Calculations on BaSr$_4$La in Amm2 with PBEsol yield an average DOS within approximately ±0.2 eV of the Fermi level of 1.543 states/eV per atom. With PBEsol, we obtain for Zr$_2$TiWSi$_4$ in Pm a V/N of 16 A^3/atom. Calculations on C$_6$H$_6$S$_6$ in P2$_1$/c with r2SCAN+SOC yield a hole effective mass m$_h$* harmonically averaged over directions of 3.475 m_e. With r²SCAN, we obtain for PtAg$_5$ in P-62m an average DOS within approximately ±0.2 eV of the Fermi level of 0.292 states/eV per atom. Calculations on RuCo$_3$Ni$_2$ in Amm2 with PBEsol yield a bulk modulus of 250 GPa. Calculations on TiNiB in P-3m1 (on the lattice of TiAuB) with r²SCAN yield an average nearest-neighbor distance of 2.280 Å and an average Ni-site bond length (12 nearest neighbors) of 2.937 Å. With PBEsol, we obtain for Mn$_4$CoPtNi$_4$ in P4/m (remark: not the ground state) a lowest zone-center optical phonon frequency (negative if imaginary) of 129.1 cm^-1. With HSE06, we obtain for Mg3N2 in P-3m1 (+3% biaxial strain in the (11-20) plane) a lattice strain Δd/d$_0$ of the (11-20) planes of -1.876 %. With PBEsol, we obtain for Sr2W3O8 in C2/m (-3.6% biaxial strain in the (010) plane) an average DOS within approximately ±0.4 eV of the Fermi level of 0.117 states/eV per atom, an energy relative to the unstrained structure of 33.12 meV/atom and an avg. in-plane stress (+ = tension) of -11.08 GPa. With r²SCAN, we obtain for Ti$_2$Fe$_2$Ir$_2$SnAl in P-4m2 (uniaxial [110] strain of -3%, laterally clamped) an average DOS within approximately ±0.2 eV of the Fermi level of 0.271 states/eV per atom, a DOS spin polarization near E$_F$ of 85.71 %, a largest single-site spin moment (m$_{max}$) of 0.913 Bohr magnetons, an energy relative to the unstrained structure of 12.35 meV/atom and a σ (uniaxial, tension positive) of -10.37 GPa. With LDA, we obtain for Co4CuRuAl2 in Cmmm a net magnetic moment μ of 0.3 μB per atom. With optB88-vdW, we obtain for Nb$_3$W$_2$ in C2/m an average DOS within approximately ±0.2 eV of the Fermi level of 0.737 states/eV per atom. With HSEsol, we obtain for Cs$_4$MoS$_4$ in P-43m (lattice parameters set to Rb$_4$MoS$_4$ values) a largest single-site spin moment (m$_{max}$) of 1.492 Bohr magnetons. Calculations on NiAs-type niobium monosulfide with PET-OMat-S (machine-learned potential) yield a V/N of 16 A^3/atom. Experimentally, it has a volume of 15.42 Å³/atom (diffraction). With PET-MAD-S 1.6 (machine-learned potential), we obtain for Pd$_4$Ag$_5$ in Immm ((100) in-plane biaxial strain of -1.5%) a V/N of 16 A^3/atom. With PBEsol, we obtain for LiP$_3$O$_8$ in C2/m a hole effective mass m$_h$* harmonically averaged over directions of 1.797 m_e and an optical transition energy (median) of 12.28 eV.